Calculated properties

Within PBE, VZr2N3 [P-6m2] is found to have a calculated density of 6.815 g/cm³, a nearest-neighbor distance averaged over all atoms of 2.218 Å, an a of 3.015 Å, a c-axis lattice parameter of 8.522 Å and a mean distance d_avg of the 6 nearest atoms from the Zr site of 2.298 Å.
Within PBE, CuBa [Pm-3m] is found to have a calculated density of 5.321 g/cm³, a nearest-neighbor distance averaged over all atoms of 3.440 Å, an a of 3.972 Å and a shortest distance between copper and a neighbouring atom of 3.440 Å.
Within PBEsol, SnZrBa2O6 [P4/mmm] is found to have a calculated density of 6.735 g/cm³, a nearest-neighbor distance averaged over all atoms of 2.242 Å, an a of 5.857 Å, a c-axis lattice parameter of 4.172 Å and a mean distance d_avg of the 6 nearest atoms from the Sn site of 2.071 Å.
Within PBE, AlSc2P3 [Immm] is found to have a calculated density of 3.211 g/cm³, a nearest-neighbor distance averaged over all atoms of 2.577 Å, an a of 3.695 Å, a b-axis length of 5.309 Å, a c-axis lattice parameter of 11.06 Å and a mean distance d_avg of the 6 nearest atoms from the P site of 2.626 Å.
Within PBEsol, calcite-type vanadium borate is found to have a calculated density of 4.156 g/cm³, a nearest-neighbor distance averaged over all atoms of 1.508 Å, an a of 4.596 Å, a c-axis lattice parameter of 14.38 Å and a mean distance d_avg of the 6 nearest atoms from the V site of 2.008 Å. Measurements on it find a = 4.573, c = 14.32 Å (diffraction).
Within PBEsol, RhCo6Ni [Pm] is found to have a calculated density of 9.815 g/cm³, a nearest-neighbor distance averaged over all atoms of 2.445 Å, an a of 4.300 Å, a b-axis length of 2.503 Å, a c-axis lattice parameter of 8.231 Å and a lattice parameter β (conventional cell) of 100.3 degrees.
Within PBEsol, B1 indium nitride is found to have a calculated density of 8.562 g/cm³, a nearest-neighbor distance averaged over all atoms of 2.320 Å, an a of 4.641 Å and a mean distance d_avg of the 6 nearest atoms from the N site of 2.320 Å. Experimentally, InN (wurtzite, P63mc) has a density of 6.88 g/cm³ (300 K).
indium [C2/m] was studied in PBEsol, where its calculated density equals 7.451 g/cm³, its nearest-neighbor distance averaged over all atoms equals 3.292 Å, its a equals 5.712 Å, its b-axis length equals 3.322 Å, its c-axis lattice parameter equals 8.328 Å and its lattice parameter β (conventional cell) equals 103.7 degrees. In experiments on In (distorted ccp, I4/mmm), the density is 7.31 g/cm³.